When CsBr (Pm-3m, cubic) (in the TlBr lattice) is calculated with DFT (LDA), the calculated electronic band gap is 3.84 eV. As measured, unstrained CsBr (CsCl type, Pm-3m) has a band gap of 7.3 eV (mostly low-temperature values). We ran DFT-PBEsol on HfVN2 (P4/mmm, tetragonal) (spins antiparallel between neighbouring (001) planes) and found that its cell parameter a is 3.065 Å, its unit-cell edge length c is 4.325 Å, its ρ_calc is 10.52 g/cm3 and its mean nearest-neighbour distance is 2.163 Å. When LiPdGa2 (Fm-3m, cubic) is calculated with DFT-PBEsol, the ΔHf is -0.55 eV per atom. When SnGeSi2O8 (Imm2, orthorhombic) (uniaxial ε_[010] = +1.5%, ε⊥ = 0) is calculated with rigid-ion Morse (force field), the strain energy per atom is 2.794 meV atom⁻¹ and the uniaxial tensile stress (negative in compression) is 6.107 GPa. We ran RPBE on Sc2PBr (P4/mmm, tetragonal) and found that its mean atomic volume is 19.5 Å³/atom. When In3GaN4 (R3m) is calculated with DFT-PBEsol, the mean atomic volume is 14.5 Å³/atom. When InBN2 (P-6m2) is calculated with PET-OMAD-S (machine-learned potential) (remark: without LO-TO splitting), the highest optical phonon frequency at Γ is 826 cm-1. We ran revPBE on CaCdF4 (P4/mmm, tetragonal) and found that its mh* (harmonic average over directions) is 2.080 m₀. When Fe2IrNi5 (I4/mmm, tetragonal) (pressurized to 4 GPa) is calculated with DFT-PBE (remark: doubtful), the average DOS within approximately ±0.2 eV of the Fermi level is 0.808 states/eV per atom. When Mg2ZrTiO6 (P4/mmm, tetragonal) (input structure: Cmmm, pressure: 5 GPa) is calculated with SevenNet-0 (machine-learned potential), the mean atomic volume is 12.4 Å³/atom. We ran DFT-PBEsol on Ge3Hf3N8 (P-6, hexagonal) (-2% isotropic strain within the (0001) plane) and found that its relative change in the (0001) interplanar spacing is 1.174 %. When LaLuY2O6 (P3m1, trigonal) (-2.25% isotropic strain within the (0001) plane) is calculated with DFT-PBE, the strain energy per atom is 12.13 meV atom⁻¹ and the ⟨σ∥⟩ (tension positive) is -6.230 GPa. When Zr2WMo3N6 (P3m1, trigonal) (+2% isotropic strain within the (11-20) plane) is calculated with PET-OMat-S (machine-learned potential), the mean atomic volume is 11.1 Å³/atom. When Zr2Si3C2Ge3 (R3m, rhombohedral) is calculated with SCAN (remark: doubtful: it includes the strain energy of another functional's geometry), the ΔHf is 0.18 eV per atom. When MgAgP (Pnma, orthorhombic) (+1.5% isotropic strain within the (001) plane) is calculated with DFT-PBE, the longest P bond length in the first coordination shell is 3.036 Å and the relative change in the (001) interplanar spacing is -1.531 %. We ran HSE06@PBE on a sheet of Bi2Te2Se (+2% in-plane biaxial strain) and found that its calculated Eg (direct) is 1.706 eV. When Cs4Si3S3 (Fmm2, orthorhombic) is calculated with SCAN, the average DOS within approximately ±0.2 eV of the Fermi level is 0.258 states/eV per atom. We ran PBE+D4 on KZnP (P63/mmc, hexagonal) (+1% isotropic strain within the (0001) plane) and found that its strain energy per atom is 2.028 meV atom⁻¹ and its ⟨σ∥⟩ (tension positive) is 1.397 GPa. When CuS (P42/mmc, tetragonal) is calculated with DFT-PBEsol (remark: without LO-TO splitting), the highest optical phonon frequency at Γ is 346 cm-1. As measured, CuS (P63/mmc) has a highest zone-centre phonon of 475 cm⁻¹ (film, Raman spectroscopy). When SiSe2 (I-42d, tetragonal) is calculated with r2SCAN0, the calculated electronic band gap is 3.96 eV. When SiSe2 (phase not stated) is measured, the band gap is 2.4 eV. We ran PET-OMat-S (machine-learned potential) on K2AgLuCl6 (Fm-3m, cubic) (pressurized to 1 GPa) and found that its mean atomic volume is 28.7 Å³/atom. When RbLi2CuO2 (I4mm, tetragonal) is calculated with DFT-PBEsol, the mean atomic volume is 13.6 Å³/atom. We ran DFT-PBEsol on GeSi3C3Sn (Pm) and found that its ΔHf is 0.44 eV per atom. When wurtzite-derived ZnSiN2 (uniaxial strain ε = -3% along [001]) is calculated with PBE+D3, the mh* (harmonic average over directions) is 1.051 m₀, the strain energy per atom is 10.66 meV atom⁻¹ and the uniaxial tensile stress (negative in compression) is -11.14 GPa. When La2AgZn (P4/mmm, tetragonal) is calculated with PET-OMat-S (machine-learned potential) (remark: without LO-TO splitting), the highest optical phonon frequency at Γ is 112 cm-1. When VCl2 (C2/m, monoclinic) is calculated with DFT-HSE06, the magnetic moment is 0.00 Bohr magnetons per atom. When NbW3S8 (Pmm2, orthorhombic) (-1% isotropic strain within the (010) plane) is calculated with vdW-DF-C09, the calculated electronic band gap is 0.00 eV. When TiMo2ReTe8 (P-6m2) (at 2 GPa) is calculated with optB88-vdW, the average DOS within approximately ±0.4 eV of the Fermi level is 0.439 states/eV per atom. We ran PET-OMAD-S (machine-learned potential) on fluorite-type PtAl2 (Fm-3m, cubic) (-2% isotropic strain within the (001) plane) and found that its lowest zone-center optical phonon frequency (negative if imaginary) is 245.2 cm-1. When Hf5ZrN6 (P-6m2) (-1.2% biaxial strain in the (11-20) plane) is calculated with MACE-MPA-0 (machine-learned potential), the strain energy per atom is 6.001 meV atom⁻¹ and the ⟨σ∥⟩ (tension positive) is -6.962 GPa. When PdNi3 (Cmmm, orthorhombic) is calculated with DFT-PBEsol, the mean atomic volume is 11.6 Å³/atom. When ScIn2P2Bi (P-6m2, hexagonal) is calculated with PBE+D3(BJ), the average DOS within approximately ±0.2 eV of the Fermi level is 0.600 states/eV per atom.